DFT results

GaB<sub>4</sub>As<sub>3</sub>PSb (P1) was studied in PET-OMAD-S (machine-learned potential), where its bulk modulus B equals 116 GPa. Within DFT-LDA, a (11-20)-oriented surface of YAgOSe (R-3m) (5.9 Å slab) (remark: doubtful: the cells may differ in a second way, such as a distortion that only some of them made, so their differences needn't come from the stated change) is found to have a theoretical energy band gap of 1.36 eV. Within HLE17, a (100)-oriented surface of ordered AgBS<sub>0.5</sub>Se<sub>1.5</sub> (C2) (9.0 Å slab) is found to have an electron affinity of 4.75 eV. Within DFT (r2SCAN), a (010)-oriented surface of Be<sub>2</sub>CdSe<sub>3</sub> (Fdd2) (11.6 Å slab) is found to have an electron affinity of 3.09 eV. Within DFT (PBEsol), CoGe2 (Fm-3m) is found to have a DOS near E<sub>F</sub> (about ±0.4 eV) of 0.483 states/eV per atom. Within PBEsol+SOC, the (10-10) surface of La2CrAl3 (P63/mmc) (4.9 Å film) is found to have a magnetic moment of 0.47 μB per atom. Within hybrid DFT (HSE06), Cd substituting for Na in Na2LiRhH6 (P-3m1) (1 in 6) is found to have a theoretical maximum bandgap in the neighbourhood of the Fermi energy of 3.324 eV and a theoretical gap between the highest occupied and lowest unoccupied levels of 0.000 eV. Within r2SCAN+rVV10, ZrSe<sub>3</sub> (zirconium triselenide) (P2<sub>1</sub>/m) is found to have an a of 5.439 Å, a cell length b of 3.763 Å and a c-axis lattice parameter of 9.491 Å. In experiments on it, a = 5.415, b = 3.753, c = 9.473 Å (295 K, powder X-ray diffraction, on the paper's own axes). Hf substituting for Mo (site 3 of 5) in TaWMo14 (P4/mmm) (1 in 28) was studied in DFT (PBEsol), where its DOS near E<sub>F</sub> (about ±0.4 eV) equals 0.533 states/eV per atom. Neutral Li<sub>Nb</sub> in Li<sub>2</sub>BaNb<sub>2</sub>O<sub>7</sub> (I4/mmm) (24-site supercell) was studied in DD-RSH-CAM (remark: doubtful), where its theoretical gap between the highest occupied and lowest unoccupied levels equals 0.000 eV, its net spin magnetisation per cell equals 4 Bohr magnetons and its largest on-site spin moment equals 0.903 Bohr magnetons. A (11-20)-oriented surface of Ru<sub>5</sub>RhPt<sub>2</sub> (P3m1) (6.8 Å slab) was studied in DFT (r2SCAN), where its DOS near E<sub>F</sub> (about ±0.2 eV) equals 1.290 states/eV per atom. A (100)-oriented surface of MoSn<sub>5</sub> (I4/mcm) (10.7 Å slab) was studied in hybrid DFT (HSE06), where its work function equals 4.46 eV. Within r2SCAN+rVV10, ScGeTe<sub>3</sub> (P2<sub>1</sub>/m) is found to have an a of 7.329 Å, a cell length b of 3.948 Å, a c-axis lattice parameter of 10.24 Å, a theoretical density of 5.611 g/cm3, an average nearest-neighbor distance of 2.784 Å and a lattice parameter β (conventional cell) of 91.66 degrees. Neutral Va<sub>Se</sub> in a sheet of ordered HfS<sub>1.6</sub>Se<sub>0.4</sub> (30-site supercell) was studied in DFT-LDA (remark: doubtful: the moment doesn't fit the electron count, so bands are partly filled on this k-mesh), where its theoretical maximum bandgap in the neighbourhood of the Fermi energy equals 1.145 eV and its theoretical gap between the highest occupied and lowest unoccupied levels equals 0.000 eV. Within DFT (r2SCAN), NbV2W9 (Immm) is found to have a DOS near E<sub>F</sub> (about ±0.4 eV) of 0.426 states/eV per atom, a G<sub>VRH</sub> of 124.9 GPa, an E<sub>Hill</sub> of 327.2 GPa, a Hill-averaged Poisson ratio of 0.310, a longitudinal wave speed c<sub>L</sub> in a polycrystal of 5.258 km s⁻¹ and a transverse wave speed c<sub>T</sub> in a polycrystalline solid of 2.759 km s⁻¹. Within PBEsol+U, NiTaO<sub>4</sub> (I4<sub>1</sub>md) is found to have a largest on-site spin moment of 1.062 Bohr magnetons.